Simulation summary

Crystal, Case, Functional, Volume in RPBE [Å³ per atom], Formation energy in RPBE [eV per atom], observed
CrSi2-type TaGe2, compare: mixture, RPBE, 16.71, -0.181, volume 15.79 Å³/atom (diffraction)